Al5N4As [Cm], neutral nitrogen vacancy (site 1 of 2), 30-atom cell; DFT-r2SCAN; near-Fermi-level density of states (DOS, window half-width ≈ 0.4 eV) 0.088 states/eV per atom
AgLaO [P4/nmm]; DFT-r2SCAN; enthalpy of formation -2.12 eV per atom
Ag3Sn [I4/mmm], Cd substituting for Ag (site 1 of 2), 1 in 24; DFT (LDA) (remark: doubtful: it includes the strain energy of another functional's geometry); substitutional energy 0.21 eV
MoHfSb [I4/mmm]; DFT-r2SCAN; enthalpy of formation -0.37 eV per atom
MnPtNi2N [P4/mmm]; r2SCAN+rVV10; near-Fermi-level density of states (DOS, window half-width ≈ 0.4 eV) 0.714 states/eV per atom; spin polarization near the Fermi level -23.40 %; maximum spin magnetic moment on a single atom 3.287 μB
Bi2Te3-type In2Te3; rVV10; lattice parameter a 4.387 Å; c-axis length 28.97 Å; vs lab value: a = 4.27, c = 29.65 Å (tetradymite type, high-pressure phase)
TiWHf2O8 (100) [Cmm2], 10.0 Å film; DFT-PBEsol; near-Fermi-level density of states (DOS, window half-width ≈ 0.2 eV) 0.252 states/eV per atom; spin polarization near the Fermi level 71.46 %; maximum spin magnetic moment on a single atom 0.774 μB
RuPu (110) [Pm-3m], 9.4 Å film; DFT-PBEsol (remark: doubtful); mean NN distance 2.753 Å; film thickness t from the outermost nuclear positions 7.271 Å; minimum atomic pair distance r_min 2.620 Å
Lu2ScLaS6 [Pmn2_1]; PET-OMAD-S (machine-learned potential); enthalpy of formation -1.89 eV per atom
AlGaHgTe4 [I-4], substitutional germanium on the aluminum site, 1 in 5; DFT-PBEsol (remark: doubtful); net μ_spin per cell 0.305 μB; maximum spin magnetic moment on a single atom 0.037 μB
Sn2TiZrS8 [P2/m], substitutional antimony on the sulfur site (next to 2 Sn and 1 Zr), 1 in 16; rVV10; near-Fermi-level density of states (DOS, window half-width ≈ 0.4 eV) 0.253 states/eV per atom
orthorhombic AgCNS; DFT-HSE06; calculated widest band gap in the vicinity of the Fermi level 3.472 eV; calculated E_LUMO − E_HOMO 3.472 eV; vs lab value: AgCNS (C2/c): band gap 3.4 eV (powder, nanostructure, diffuse reflectance)